Calculated properties

Crystal	Space group	System	expt.	Functional	Result
Pt/Co3/Ag2 at −1.5% strain	-	-	-	DFT (PBEsol)	elastic strain energy stored in the magnetic film and capping layer 2.34 J/m^2
Ba defect in Ga<sub>25</sub>In<sub>11</sub>N<sub>36</sub> (layer thickness 30 nm)	-	-	-	HSE06 configuration-coordinate curves, with band edges from PBE+U shifted to HSE06	nonradiative electron capture barrier 0.172 eV
Si: the Si(001) surface with 1 Cl, 1 Ge and 3 Si added, structure 88eeab	-	-	-	our DFT code (PBEsol)	E − E<sub>start</sub> -0.37 eV
WS3	P21/m	(20-1) surface	-	r²SCAN+rVV10	work function 5.82 eV
Sr impurity in 400-nm-thick Ga<sub>19</sub>In<sub>17</sub>N<sub>36</sub> with a doping concentration of 1 × 10¹⁷ cm⁻³	-	-	-	drift-diffusion with HSE06 capture coefficients and PBE+U band edges corrected to HSE06	voltage at open circuit 1.18 V
Y<sub>3</sub>ThP<sub>4</sub>(100) surface	Pm-3m	-	-	PET-MAD (on structures that it relaxed, not DFT)	energy barrier for dissociating gaseous H<sub>2</sub> on the surface from a machine learning force field (MLFF), with structures optimised by the same model 1.50 eV
Ba<sub>2</sub>ScRh<sub>3</sub>	R-3m	-	-	DFT (r2SCAN)	formation enthalpy -0.32 eV per atom
Na<sub>2</sub>Mg<sub>2</sub>Hf<sub>6</sub>Tc<sub>5</sub>	I4/mmm	-	-	r²SCAN+rVV10	crystallographic density D<sub>x</sub> 9.01 g/cm³; cohesive energy 5.59 eV per atom; total density of states (TDOS) at E<sub>F</sub> 0.707 per eV per atom
silicon-doped AlGaN alloy (88% Al, doping level 10^17.7 cm^-3, growth conditions T = 1100 °C and Δμ(N) = −1 eV)	-	-	-	VASP (PBEsol, Makov-Payne)	log₁₀(n/cm⁻³) 17.49; base-10 logarithm of the number of free and bound cation vacancies per cubic centimeter 12.33; donor supersaturation -0.395 eV
Au<sub>2</sub>Be(105) surface	I4/mmm	-	-	DFT (PBE)	work function 5.03 eV
20 µm 4H-AlN drift layer doped at 2×10¹⁵ cm⁻³	-	-	-	DFT (PBEsol)	energy above the parent binary compounds 12.0 meV atom⁻¹
Zr<sub>3</sub>In	Pm-3m	-	volume 22.18 Å³/atom (diffraction)	DFT (PBE)	average volume per atom 22.4 Å³/atom
GdOBr	P-6m2	face: (0 0 1)	-	DFT (r2SCAN)	weighted surface energy γ̄ (Wulff shape) 0.50 J/m^2; Wulff area fraction of the main facet family 37 %; particle flatness (Wulff model) 2.54; elongation of the Wulff polyhedron 1; formation energy of a 5 nm nanoparticle -2.859 eV per atom; contribution of {0001} to the surface area of the equilibrium crystal shape (ECS) 37 %
Ga<sub>2</sub>AsSb as modeled	-	-	-	HSE with spin-orbit coupling, exact exchange interpolated by composition	intervalley separation from Γ to the lowest X or L valley 0.130 eV
Na3ScBr6	R-3	-	-	r²SCAN+rVV10	E<sub>ST</sub> (hole) 0.96 eV; position of the hole polaron level relative to the valence band edge 2.42 eV
Li2CaO2	Pnma	-	-	DFT (r2SCAN)	net magnetization 0.00 μB per atom
IrSi2	C2/m	-	-	DFT (r2SCAN)	average volume per atom 14.8 Å³/atom
CaYPdSi<sub>2</sub>	I4mm	-	-	the learned potential PET-MAD, at its own relaxed structure and not DFT's	MLIP-relaxed volume 21.52 Å³/atom; formation energy ΔE<sub>f</sub> with structures relaxed and evaluated by a machine-learned interatomic potential -0.425 eV per atom; ΔE<sub>MLIP</sub> vs. competing phases (all phases MLIP-relaxed) 458 meV atom⁻¹
NiAs-type PtBi	P63/mmc	(10-10) surface	-	DFT (PBE)	work function 4.08 eV
Zr<sub>2</sub>CSb<sub>2</sub>	P-3m1	-	-	DFT (r2SCAN)	formation enthalpy -0.68 eV per atom
Tb<sub>2</sub>Mo<sub>2</sub>C<sub>3</sub>	C2/m	-	-	DFT (r2SCAN)	crystallographic density D<sub>x</sub> 8.67 g/cm³; energy above the convex hull of competing phases -55 meV atom⁻¹; total density of states (TDOS) at E<sub>F</sub> 0.22 per eV per atom
Ca<sub>3</sub>Pd<sub>13</sub>Sb<sub>2</sub>	Cmmm	-	-	DFT (r2SCAN)	crystallographic density D<sub>x</sub> 8.67 g/cm³; energy above the convex hull of competing phases -3 meV atom⁻¹; cohesive energy 4.16 eV per atom; total density of states (TDOS) at E<sub>F</sub> 0.46 per eV per atom
Pt2Te3	Pmmn	-	-	r²SCAN+D4	formation enthalpy -0.20 eV per atom
Cu<sub>3</sub>ZnTe<sub>4</sub>	P-3m1	-	-	DFT (PBE)	formation enthalpy -0.11 eV per atom